DFT results

When rhombohedral Co4NiCu3 (R-3m, rhombohedral) is calculated with MS1, the density of states within about 0.2 eV of the Fermi energy is 0.554 states/eV per atom, the spin polarisation of the electronic states near the Fermi level is -45.02 % and the max. atomic spin moment m_s is 1.905 μ_B.
We ran GW (G₀W₀@r2SCAN) on Ca3SiO (Imma) (+2% uniaxial strain along [100]) and found that its calculated band-gap energy is 0.89 eV. Experiment gives unstrained Ca3SiO (Imma) a band gap of 0.87 eV (powder, diffuse reflectance).
We ran OFR2 on tetragonal CaAuBi (P4/nmm, tetragonal) and found that its density of states within about 0.2 eV of the Fermi energy is 0.232 states/eV per atom.
We ran GGA-PBEsol on cubic HfAu4Zn (F-43m, cubic) (lattice parameters set to HfCu4Zn values) and found that its calculated band-gap energy is 0.00 eV.
We ran r2SCANh on monoclinic PtCuO2 (P2/m, monoclinic) and found that its calculated direct gap E_g,dir is 1.106 eV.
When SnSe (I4/m) (at 2 GPa) is calculated with r²SCAN, the average volume per atom is 30.8 Å^3/atom. As measured, SnSe (Fm-3m) at ambient pressure has a volume of 27.27 Å³/atom (diffraction).
We ran PET-OMat-S (machine-learned potential) on monoclinic SrCaPd2Al4Si2 (C2, monoclinic) (-1.2% (100) biaxial strain) and found that its average volume per atom is 19.0 Å^3/atom.
When tetragonal CaWO4 (I4_1/a, tetragonal) (+2% (100) biaxial strain) is calculated with GLLB-SC, the calculated band-gap energy is 6.35 eV.
When tetragonal InAlSe2 (I-42d, tetragonal) is calculated with evGW0@r2SCAN, the calculated direct gap E_g,dir is 2.734 eV.
When MgIn2HfO6 (R-3) (-1% uniaxial strain along [1-100]) is calculated with GGA-PBEsol (remark: doubtful), the reciprocal of the direction-averaged inverse hole effective mass is 1.619 m0.
When cubic Cr2Co (Fd-3m, cubic) (lattice parameters set to Cr2Ru values) is calculated with WC, the net magnetization is 0.21 μB/atom.
We ran r²SCAN on rhombohedral MgLa4Ag2Zn (R-3m, rhombohedral) (uniaxial strain ε = +1% along [0001]) and found that its lattice parameter a is 5.426 angstrom, its lattice constant c is 26.80 angstrom, its ρ_calc is 6.279 g/cm3, its mean nearest-neighbour distance is 3.213 angstrom, its shortest Mg–X distance (X in the first shell) is 3.403 angstrom and its longest Mg–neighbour distance in the first coordination sphere is 3.675 angstrom.
When orthorhombic V3SnC (Cmcm, orthorhombic) is calculated with PET-OMAD-S (machine-learned potential) (remark: without LO-TO splitting), the top zone-centre optical mode is 753 cm^-1.
When tetragonal LiIn5S4Se4 (P-42m, tetragonal) (uniaxial strain ε = -1% along [110]) is calculated with r²SCAN, the average volume per atom is 26.8 Å^3/atom.
When orthorhombic Cd3STe2 (Imm2, orthorhombic) (-1% (001) biaxial strain) is calculated with HSE, the calculated direct gap E_g,dir is 1.119 eV.
When monoclinic As3N5 (C2/c, monoclinic) (under 10 GPa pressure) is calculated with r²SCAN (remark: doubtful: the cell's symmetry or starting geometry may have kept it from a lower structure), the calculated band-gap energy is 1.86 eV.